Simulation summary

We ran vdW-DF3-opt2 on ZrAl2 in P6/mmm (-4.5% uniaxial strain along [1-100]) (remark: doubtful) and found that its energy relative to the unstrained cell is 22.05 meV/atom.
We ran PBEsol on trigonal Ag2NaRbSe2 in P-3m1 and found that its volume is 24.9 Å³/atom.
We ran TM on rhombohedral F6KTa in R-3 (keeping the TlTaF6 lattice) and found that its calculated band gap is 6.44 eV.
When rhombohedral AuCV2 in R3m is calculated with r2SCAN, the density is 10.43 g/cm³, the mean distance to the nearest neighbour is 2.202 Å, the lattice constant a is 2.926 Å, the lattice constant c is 20.02 Å and the mean distance from the Au site to its 12 nearest neighbours is 2.875 Å.
When rhombohedral BaF6Sn in R-3m (+1% strain applied along the [11-20] axis) is calculated with r2SCAN, the static dielectric constant is 8.6.
We ran r²SCAN+rVV10 on orthorhombic CrIrTe in Cmcm (remark: doubtful: it includes the strain energy of another functional's geometry) and found that its formation energy is -0.17 eV/atom.
We ran HSE06 on rhombohedral Cd2InO8Sc3 in R-3m (-3.6% equibiaxial strain in (0001)) and found that its calculated smallest direct gap is 4.123 eV.
We ran PET-OMat-S (machine-learned potential) on orthorhombic Al3InN3P in Amm2 (keeping the GaAl3N3P lattice) and found that its lowest optical phonon at the zone centre (negative if imaginary) is 64.61 cm⁻¹.
When Pd in R-3m is calculated with r2SCAN, the density is 11.81 g/cm³, the mean distance to the nearest neighbour is 2.749 Å, the lattice constant a is 2.749 Å, the lattice constant c is 20.56 Å and the shortest distance from Pd to another atom is 2.749 Å. In experiments on Pd (cubic, Fm-3m), the density is 12 g/cm³ (293 K).
We ran r2SCAN on tetragonal Cd2InKSe4 in I-42m (+1% equibiaxial strain in (001)) (remark: without LO-TO splitting) and found that its highest zone-center phonon frequency is 219 cm-1.
When monoclinic CNV4 in C2/m is calculated with PBEsol+DMFT, the largest lasting moment of a d shell in the paramagnet is 0.122 μB, the largest instantaneous moment of a d shell is 1.800 μB and the mass enhancement of the quasiparticles is 1.267.
When MgYScPt2 in I-4m2 (+0.5% biaxial strain in the (001) plane) is calculated with HSE06, the calculated band gap is 0.00 eV.
When tetragonal Co4MoTi5 in P4/mmm is calculated with rMS-RPBEl, the density of states within about 0.2 eV of the Fermi level is 1.002 states/eV per atom.
When hexagonal Rh3W in P63/mmc is calculated with TM, the density of states within about 0.4 eV of the Fermi level is 0.711 states/eV per atom.
When orthorhombic BaCuS3Sc in Cmcm is calculated with AM05, the calculated band gap is 0.80 eV. In the lab, it shows a band gap of 2.06 eV (powder, diffuse reflection spectroscopy).
When cubic AgPtTi6 in Pm-3 is calculated with PET-OMAD-S (machine-learned potential), the bulk modulus is 135 GPa.
We ran HISS on tetragonal CuHfTa2 in P4/mmm and found that its calculated band gap is 0.00 eV.
When Cu5Ag in F-43m is calculated with HSE06 (remark: without LO-TO splitting), the highest zone-center phonon frequency is 334 cm-1.
We ran WC on monoclinic Ba3Cd2MgO6 in C2 and found that its formation energy is -2.21 eV/atom.
When YTl2BiSe3S in Pm is calculated with r2SCAN, the density is 6.980 g/cm³, the mean distance to the nearest neighbour is 2.947 Å, the lattice constant a is 7.277 Å, the lattice constant b is 4.176 Å, the lattice constant c is 8.009 Å and the β of the conventional cell is 107.5 °.
We ran MACE-MPA-0 (machine-learned potential) on tetragonal C2CuNa in P4/mmm (-1% strain applied along the [100] axis) and found that its energy relative to the unstrained cell is 0.229 meV/atom and its uniaxial stress, positive in tension is -0.410 GPa.
When rhombohedral Ir4Ni in R-3m is calculated with PBEsol, the bulk modulus is 353 GPa.
We ran rVV10 on trigonal In4SnTe7 in P-3m1 and found that its density of states within about 0.4 eV of the Fermi level is 0.406 states/eV per atom, its shear modulus (Hill average) is 11.30 GPa, its Young's modulus (Hill average) is 30.67 GPa, its elastic constant C11 is 62.78 GPa, its elastic constant C12 is 29.17 GPa and its elastic constant C13 is 27.28 GPa.
When tetragonal Ni2O7PbSn2 in I4/mmm (keeping the BaNi2Sn2O7 lattice) is calculated with PBEsol+U, the calculated band gap is 1.62 eV.